Computed values

At the rev-vdW-DF2//r2SCAN+rVV10 level, the reaction O-H* + InEt3 → O-InEt2* + C2H6 (first ligand exchange) on hydroxylated β-Ga₂O₃(010) with a terminal-OH coverage of 5.8 per nm² and a bridging-OH coverage of 5.8 per nm² (periodic surface cell, 1.37 nm²) (remark: not checked against measurements) shows an adsorption energy before reaction (negative if bound) of -1.05 eV, a net reaction energy including product desorption, from separated reactants to separated products of -1.96 eV, an energy of reaction from isolated reactants to isolated products, at the best site identified of -2.24 eV, an E(adsorbed products) − E(separated reactants), before desorption of -2.03 eV and a desorption energy of the gaseous product of 0.07 eV.
According to r2SCAN + T-matrix and Boltzmann transport, a substitutional chromium impurity at the magnesium site in rocksalt MgO (charge state +1, 3 unpaired electrons, free-carrier scattering neglected, defect concentration 1 × 10²⁰ cm⁻³) (remark: this method missed its lab check on dopants that give free carriers; the defect's scattering is probably a little low; leaves out scattering by the defect's spin or reorientation) has a LTC at 300 K with the defect modelled solely by changes in interatomic force constants of 50.6 W m⁻¹ K⁻¹.
According to GGA-PBEsol, rutile TiO2 with 2 Sc for Ti and 1 O vacancy in 8 formula units (lowest arrangement found, (110) film clamped to the lattice of IrO2, space group Imm2, the ideal rutile cell's axes a ≤ b) (remark: the same calculation in r2SCAN+rVV10 missed its lab check; for one orientation of the dopants; r2SCAN+rVV10 missed a lab check of how strain shifts anatase's soft mode; undoped rutile TiO2 comes out much too soft) has a soft-mode wavenumber along a of 206 cm⁻¹, a soft-mode frequency along the b axis of 206 cm⁻¹, a frequency of the c-polarised soft phonon of 88 cm⁻¹, a proportion of the ionic dielectric response along a arising from the soft phonon of 0.13, a soft-mode share of the b-axis lattice permittivity of 0.13 and a c-axis soft-mode contribution normalized to the c-axis ionic dielectric constant of 0.33.
At the r2SCAN meta-GGA level, H substituting for Cu in an off-center position in CuAl₂ (I4/mcm) shows a ΔV_rel, 192-site supercell of -3.3 Å^3, a shortest defect–Al distance of 1.74 Å, a distance of the H defect atom from the centre of its site of 1.24 Å and a QTAIM charge of the H defect atom of -0.96 e.
At the GGA-PBEsol level, the band of the Hf-N stretch of NH bonded to Hf and N (mixed with the skeletal bend at NH bonded to Hf and N; one mode per cell) at the reacting site after the step O-HfCl3* + N2H4 → O-HfCl2(NHNH2)* + HCl (earlier: HfCl4 binds at O-H and loses Cl as HCl) on α-cristobalite SiO₂(101) surface with 4.9 single silanol groups per nm² (supercell cross-section 1.6 nm²) (remark: not checked against measurements; the product may have lower forms; rough, from few k-points) shows an IR intensity per cell summed over both in-plane directions of 47 km/mol.
At the HSE06-D3//r2SCAN+rVV10 level, Zr(NMe2)4 adsorbed on amorphous Al2O3 with 7.2 OH per nm² (non-dissociative adsorption, θ = 0.45 nm⁻²) (remark: not checked against measurements; one small patch, and a learned potential made the glass; the surface is metastable, as it has a lower form; at best metastable, as a reacted form is lower in r2SCAN+rVV10) shows an adsorption energy (negative if bound) of -2.09 eV.
At the a collision-limit estimate on PBE0-D3(BJ) level, the gas-phase reaction MoCl4(thf)2 → MoCl4(thf) + THF (thf: tetrahydrofuran) (remark: not checked against measurements; at the collision or kT/h limit) shows a log10(k∞,max/s⁻¹) at 200 °C of 13.0.
According to ωB97X-D3(BJ), gaseous POBr3⁻ (doublet, anion of: tribromooxophosphorus) has a lowest Hirshfeld spin population on a single Br atom of 0.19 and a maximum Hirshfeld spin population on a single Br atom of 0.28.
According to LDA on r2SCAN+rVV10 geometries, a shorted capacitor of polar (Pca21) Hf0.5Zr0.5O2 (001) between Mo(110) electrodes (8 cation planes thick, ordered alloy, bcc Mo strained to fit the film, abrupt single-domain model, polarization counted from cubic fluorite, with 1/2 O removed for each outermost cation at its top interface, at the bottom electrode) (remark: the same calculation in r2SCAN+rVV10 missed its lab check; includes any change in the interface's bonding) has a ferroelectric modulation of the electron barrier height (polarisation away from minus towards the electrode) of 0.14 eV.
At the HSE06 hybrid DFT level, molybdenum at an interstitial site in m-HfO₂ (charge +2, spin 1, about Ci symmetry, nucleus: O with 1 Mo at 2.05 Å and 3 Hf at 2.16 to 2.20 Å, 2.05 Å from the atom with the most spin, mean of 2 alike) (remark: the ground state is unsure) shows an oxygen-17 hyperfine interaction tensor eigenvalue closest to zero of -3.56 MHz, an oxygen-17 hyperfine interaction tensor eigenvalue with the middle absolute value of 5.21 MHz, a ¹⁷O HFC principal value Aii (greatest in magnitude) of -6.94 MHz and a core contribution to the ¹⁷O Fermi contact term of 4.13 MHz.
According to transition-state theory on r2SCAN+rVV10, the reaction Hf(NMe2)4 → Hf(NMe2)3* + NMe2* (Hf(NMe2)4 = tetrakis(dimethylamido)hafnium) at a full inhibitor layer of aniline (bound by aniline → C6H6N* + H*; 4.5 per nm²) on bare C54-TiSi2(001) (1.57 nm² cell, gas at 10 Pa) (remark: not checked against measurements; from a constrained structure, not a true saddle; other bonds change too; the final products' energy is unknown; the slab has a lower form; with estimated vibrations) has a log10 of the site-normalised net rate (s⁻¹) at 150 °C, parallel reactions not considered of -56.7, a log10 of the site-normalised net rate (s⁻¹) at 250 °C, parallel reactions not considered of -47.3 and a log10 of the site-normalised net rate (s⁻¹) at 350 °C, parallel reactions not considered of -40.8.
At the RPBE//rev-vdW-DF2 level, the transfer of one H atom from adsorbed cyclo[CH₂CH₂CHCHCH] to the Si-terminated (111) face of NiSi₂ to leave adsorbed CpH (remark: not checked against measurements) shows a reaction energy with each species adsorbed separately of 0.20 eV.
According to RPBE//rev-vdW-DF2, SiH₃N(C(CH₃)(NCH(CH₃)₂))(CH(CH₃)₂)* → SiH₂N(C(CH₃)(NCH(CH₃)₂))(CH(CH₃)₂)* + H* on the Ni-terminated δ-Ni₂Si(100) surface (axes b < a < c) (remark: not checked against measurements) has a reaction energy with each species adsorbed separately of -0.40 eV.
At the PBEsol ΔSCF on HSE06 geometries level, a Si atom (bonded to 2 O at 1.61 to 1.63 Å and 2 Si at 2.32 to 2.35 Å; 2.3 Å from the defect's centre; 1.3 Å into the Si from the interface) at a regular Si-Si bond with added H (charge 0; spin moment 1 μB; 1.8 Å into the Si from the interface) in a stack of SiO₂-covered Si(001) (model #2) (remark: atoms' shifts narrowly missed their lab check; one small model of the interface; atoms move off their sites; the passivant doesn't stay bonded at the defect; the named bond stays whole, and another breaks; the frozen core made Si's shifts 12% too large in test molecules) shows an initial-state contribution to the Si 2p core-level shift relative to the mean line position inside the defect-free Si of 0.73 eV and a final-state component of the Si 2p CLS (vs. defect-free Si interior average) of 0.64 eV.
At the RPBE level, orthorhombic WB shows a lattice parameter a of 3.1928 Å, a lattice parameter b of 8.5403 Å and a lattice constant c of 3.117 Å. As measured, it has a = 3.135, b = 8.454, c = 3.066 Å (on the paper's own axes).
At the r2SCAN+rVV10//rev-vdW-DF2 level, CH₂CCH adsorbed on IrAl(110) exposing both Al and Ir atoms (remark: the same calculation in rev-vdW-DF2 missed its lab check) shows a formation energy (reference species: CH₄(g), H₂(g)) of 2.98 eV.